SevenNet-0 (machine-learned potential) predicts that Pb₂MgSi₂O₇ (P4̄2₁m) (lattice parameters set to Ca₂MgSi₂O₇ values) has an elastic constant C44 of 42.23 GPa, a Poisson's ratio (Hill average) of 0.335, a longitudinal speed of sound in a polycrystal of 4.844 km/s, a transverse speed of sound in a polycrystal of 2.413 km/s and an elastic Debye temperature of 341.4 K. PET-OMat-S (machine-learned potential) gives FeAu₂Ga (Fm3̄m) (remark: not the ground state) an elastic constant C44 of 35.30 GPa, a Poisson's ratio (Hill average) of 0.440, a longitudinal speed of sound in a polycrystal of 3.188 km/s, a transverse speed of sound in a polycrystal of 1.047 km/s and an elastic Debye temperature of 140.4 K. SevenNet-0 (machine-learned potential) predicts that BaZrN₂ (R3̄m) has an elastic constant C44 of 61.55 GPa, a Poisson's ratio (Hill average) of 0.271, a longitudinal speed of sound in a polycrystal of 5.941 km/s, a transverse speed of sound in a polycrystal of 3.332 km/s and an elastic Debye temperature of 435.7 K. PET-MAD-S 1.6 (machine-learned potential) gives GaAl₂B₂Sb₅ (R3m) an elastic constant C44 of 34.28 GPa, a Poisson's ratio (Hill average) of 0.246, a Vickers hardness (empirical estimate) of 5.842 GPa, a longitudinal speed of sound in a polycrystal of 4.750 km/s, a transverse speed of sound in a polycrystal of 2.757 km/s and an elastic Debye temperature of 313.2 K. DFT-LDA predicts that zinc-blende CdS has an elastic constant C44 of 27.19 GPa, a Poisson's ratio (Hill average) of 0.380, a longitudinal speed of sound in a polycrystal of 4.314 km/s, a transverse speed of sound in a polycrystal of 1.898 km/s and an elastic Debye temperature of 221.6 K. Measurements on CdS (P63mc) find a Poisson's ratio of 0.364 (isotropic average of measured elastic constants) and a longitudinal speed of sound of 4.5 km/s (300 K). Measurements on CdS (hexagonal, class 6mm, P63mc) find a transverse speed of sound of 1800 m/s, or 1.8 km/s (piezoelectrically stiffened shear mode v4D). Measurements on CdS (wurtzite, P63mc) find a Debye temperature of 219 K (0 K). PET-OMat-S (machine-learned potential) gives FeCo₂Ni (P4/mmm) an elastic constant C44 of 132.3 GPa, a Poisson's ratio (Hill average) of 0.295, a longitudinal speed of sound in a polycrystal of 5.694 km/s, a transverse speed of sound in a polycrystal of 3.072 km/s and an elastic Debye temperature of 458.9 K. MACE-MPA-0+D3(BJ) (machine-learned potential) predicts that SrLa₂HfO₆ (R3̄) has an elastic constant C44 of 42.00 GPa, a Poisson's ratio (Hill average) of 0.265, a longitudinal speed of sound in a polycrystal of 4.947 km/s, a transverse speed of sound in a polycrystal of 2.796 km/s and an elastic Debye temperature of 367.9 K. SevenNet-l3i5 (machine-learned potential) predicts that ZnIrBr₆ (R3̄) has an elastic constant C44 of 10.93 GPa, a Poisson's ratio (Hill average) of 0.308, a longitudinal speed of sound in a polycrystal of 2.643 km/s, a transverse speed of sound in a polycrystal of 1.391 km/s and an elastic Debye temperature of 156.2 K. SevenNet-l3i5 (machine-learned potential) predicts that Au3Sn4 (R-3m) has an elastic constant C44 of 8.42 GPa, a Poisson's ratio (Hill average) of 0.445, a longitudinal speed of sound in a polycrystal of 2.586 km/s, a transverse speed of sound in a polycrystal of 0.813 km/s and an elastic Debye temperature of 94.20 K. PET-OMat-S (machine-learned potential) predicts that Ba2AgIn4Al3 (P-4m2) has an elastic constant C44 of 3.92 GPa and a Poisson's ratio (Hill average) of 0.387. PET-OMat-S (machine-learned potential) predicts that ScHfZr₆ (P6̄m2) has an elastic constant C44 of 38.41 GPa, a Poisson's ratio (Hill average) of 0.277, a longitudinal speed of sound in a polycrystal of 4.669 km/s, a transverse speed of sound in a polycrystal of 2.594 km/s and an elastic Debye temperature of 301.4 K. MACE-MPA-0 (machine-learned potential) predicts that GaAl3P3As (R3m) has an elastic constant C44 of 37.10 GPa, a Poisson's ratio (Hill average) of 0.295, a Vickers hardness (empirical estimate) of 6.446 GPa, a longitudinal speed of sound in a polycrystal of 6.893 km/s, a transverse speed of sound in a polycrystal of 3.715 km/s and an elastic Debye temperature of 444.9 K. MACE-MPA-0 (machine-learned potential) gives BaPtGe₂ (R3̄m) an elastic constant C44 of 35.19 GPa, a Poisson's ratio (Hill average) of 0.338, a longitudinal speed of sound in a polycrystal of 3.494 km/s, a transverse speed of sound in a polycrystal of 1.728 km/s and an elastic Debye temperature of 199.4 K. PET-OMat-S (machine-learned potential) predicts that La₂PdCuGe₂ (P6̄m2) has an elastic constant C44 of 26.86 GPa, a Poisson's ratio (Hill average) of 0.348, a longitudinal speed of sound in a polycrystal of 3.897 km/s, a transverse speed of sound in a polycrystal of 1.883 km/s and an elastic Debye temperature of 222.4 K. rev-vdW-DF2 gives ZnAl₂GeO₆ (P3̄m1) (lattice parameters set to ZnGa₂GeO₆ values) an elastic constant C44 of 25.64 GPa, a Poisson's ratio (Hill average) of 0.214, a longitudinal speed of sound in a polycrystal of 5.183 km/s, a transverse speed of sound in a polycrystal of 3.127 km/s and an elastic Debye temperature of 458.3 K. PET-OMat-S (machine-learned potential) gives CoNi₃ (I4/mmm) an elastic constant C44 of 134.9 GPa, a Poisson's ratio (Hill average) of 0.284, a longitudinal speed of sound in a polycrystal of 5.955 km/s, a transverse speed of sound in a polycrystal of 3.271 km/s and an elastic Debye temperature of 491.5 K.